DFT results

| crystal | symmetry | system | functional | calculated smallest direct gap [eV] | expt. |
|---|---|---|---|---|---|
| monoclinic Sr2As2O2Se3 | C2/m, No. 12 | in the unit cell of Sr2Sb2O2Se3 | hybrid DFT (HSE06) | 1.601 | - |
| PbSrTi2O6 | P4/mmm | at 6 GPa | mBJ | 2.689 | - |
| orthorhombic CdSn2ZnO4 | Imm2, No. 44 | in the unit cell of MgSn2ZnO4 | vdW-DF-cx | 1.246 | - |
| monoclinic HgZn4SeTe4 | Cm, No. 8 | pressurized to 1.5 GPa | CAM-B3LYP | 4.235 | - |
| tetragonal Bi2OS2 | P4/nmm, No. 129 | pressurized to 4 GPa | DD-r²SCANH | 1.193 | Bi2OS2 (tetragonal layered, CeOBiS2 type, P4/nmm) at ambient pressure: band gap = 0.99 eV (powder, diffuse reflectance) |
| trigonal HfPt2S2Se4 | P-3m1, No. 164 | - | N12-SX | 1.316 | - |
| Sb2S3 | R-3c | - | mBJ | 1.600 | Sb2S3 (Pnma): smallest direct gap = 1.72 eV (single crystal, direct, optical absorption) |
| monoclinic C13H6Cl2N3O2 | P2_1/c, No. 14 | -1.5% isotropic strain within the (001) plane | HSE06+D3 | 1.201 | - |